Calculated properties

AK13 run on AsBa [#187] finished: ε∞ (isotropic average) = 6.691, polarization-averaged long-wavelength refractive index = 2.587
r2SCAN+SOC run on Bi₂MnO₆ [#162], in the MgBi₂O₆ lattice finished: electronic density of states near the Fermi level (within about 0.2 eV) = 0.340 states/eV per atom, largest local spin magnetic moment μ_spin = 2.983 Bohr magnetons, largest absolute orbital contribution to an atom's magnetic moment = 0.019 Bohr magnetons
WC run on rock-salt InP [#225], +0.8% uniaxial deformation along [110] finished: electronic density of states near the Fermi level (within about 0.2 eV) = 0.550 states/eV per atom, mean Fermi speed = 7.329 10⁵ m/s
rVV10 run on C₂₈H₃₀O₂S₂ [#2], P = 1.5 GPa (remark: doubtful: the cell isn't fully relaxed) finished: V/N = 8 Å³/atom [lab value: C28H30O2S2 (P-1) at ambient pressure: volume = 9.95 Å³/atom (293 K, diffraction)]